| Formula | Space group | Case | Method | Remark | Work function φ [eV] | expt. |
|---|---|---|---|---|---|---|
| (0 0 1) rock-salt niobium carbide surface | - | t<sub>film</sub> = 4.5 Å | RPBE | - | 3.22 | NbC (Fm-3m): work function = 4.02 eV (298 K) |
| (1 0 0) BaAl<sub>4</sub> surface | I4/mmm | t<sub>film</sub> = 9.1 Å | GGA-PBE | - | 3.48 | - |
| 1T-titanium diselenide | - | two-dimensional crystal, 1-layer | r²SCAN | - | 5.42 | - |
| (1 1 0) MnFeNi surface | Pmmm | t<sub>film</sub> = 4.0 Å | GGA-PBEsol | doubtful | 4.85 | - |
| indium monosulfide | - | I<sub>S</sub> in a sheet, site fraction 1/18 | GGA-PBE | doubtful | 4.30 | - |
| (1 0 0) orthorhombic nickel germanide surface | Pnma | t<sub>film</sub> = 5.4 Å | GGA-PBE | - | 4.44 | - |
| (1 0 0) TaNb<sub>3</sub>V<sub>2</sub>C<sub>6</sub> surface | C2/m | t<sub>film</sub> = 9.2 Å | r²SCAN | - | 4.08 | - |
| yttrium monosulfide | - | (001) slab, thickness ~11 Å, Sc replacing the outermost Y atoms | GGA-PBEsol | - | 2.97 | - |
| (0001) hcp silver surface | P6<sub>3</sub>/mmc | t<sub>film</sub> = 11.8 Å | vdW-DF-C09 | - | 4.62 | Ag (fcc, Fm-3m): work function = 4.403 eV (UPS low-energy cutoff) |
| (1 0 1) TaP<sub>4</sub> surface | P4/mmm | t<sub>film</sub> = 10.8 Å | GGA-PBE | - | 4.67 | - |
| (0 0 1) TiGeSi surface | C2/c | t<sub>film</sub> = 8.6 Å | GGA-PBEsol | - | 3.93 | - |
| (10-10) Cu<sub>3</sub>Sn surface | P6<sub>3</sub>/mmc | t<sub>film</sub> = 9.7 Å | GGA-PBE | - | 4.32 | - |
| (1 0 0) HfZrTi<sub>2</sub>N<sub>2</sub> surface | Cmmm | t<sub>film</sub> = 7.0 Å | r²SCAN | - | 3.61 | - |
| (1 0 0) WMoSi<sub>4</sub> surface | C2/m | t<sub>film</sub> = 7.8 Å | GGA-PBEsol | - | 4.53 | - |
| hcp Re | P63/mmc | (11-20) surface, 8.3 Å film | GGA-PBE | - | 4.43 | work function = 5.08 eV (single crystal, (11-20) face, clean surface, field emission) |
| TiS2 | P-3m1 | sheet, 3 layers | PBE+D3(BJ) | - | 5.84 | - |
| (1 1 0) LiIrGa<sub>2</sub> surface | Fm-3m | t<sub>film</sub> = 4.3 Å | GGA-PBEsol | - | 3.81 | - |
| (11-20) CoFe surface | P-6m2 | t<sub>film</sub> = 5.0 Å | r²SCAN | - | 4.22 | - |
| (0 0 1) low-temperature Ni<sub>3</sub>Sn<sub>2</sub> surface | - | t<sub>film</sub> = 4.1 Å | PW91 | - | 4.34 | - |
| (0 0 1) rock-salt hafnium nitride surface | - | t<sub>film</sub> = 9.1 Å | RPBE | - | 1.58 | HfN (Fm-3m): work function = 3.7 eV |
| ScGe<sub>2</sub>SbSe<sub>5</sub> | P3m1 | two-dimensional crystal, 2 monolayers | rev-vdW-DF2 | doubtful | 4.22 | - |
| (1 1 0) TiAu<sub>4</sub> surface | I4/m | t<sub>film</sub> = 4.5 Å | r²SCAN | - | 4.70 | - |
| RuIr | R-3m | (11-20) surface, 6.8 Å film | PW91 | - | 4.30 | - |
| (0 1 0) TiTaAl<sub>4</sub> surface | Amm2 | t<sub>film</sub> = 3.9 Å | GGA-PBEsol | - | 4.23 | - |
| AlGaTe2 | - | Pb substituting for Ga in a sheet, 12.5% Pb | r²SCAN | - | 4.27 | - |
| (11-20) AlIr surface | R-3m | t<sub>film</sub> = 7.0 Å | r²SCAN | - | 4.43 | - |
| (1 1 0) Cd<sub>2</sub>SSe surface | P4/mmm | t<sub>film</sub> = 11.0 Å | GGA-PBEsol | - | 5.15 | - |
| InAl2BSb4 | R3m | (11-20) surface, 6.3 Å film | LDA | - | 4.64 | - |
| SrCdAlSi2 | P3m1 | (11-20) surface, 8.6 Å film | GGA-PBE | - | 4.04 | - |
| Pt2SSeTe2 | P3m1 | sheet, 3-layer-thick film | GGA-PBEsol | doubtful | 5.02 | - |
| palladium | - | (001) slab, thickness ~14 Å, Pt replacing the outermost Pd atoms | GGA-PBE | - | 5.69 | - |
| (1 1 0) HfCoIrSi<sub>2</sub> surface | Cmme | t<sub>film</sub> = 9.5 Å | GGA-PBEsol | - | 4.76 | - |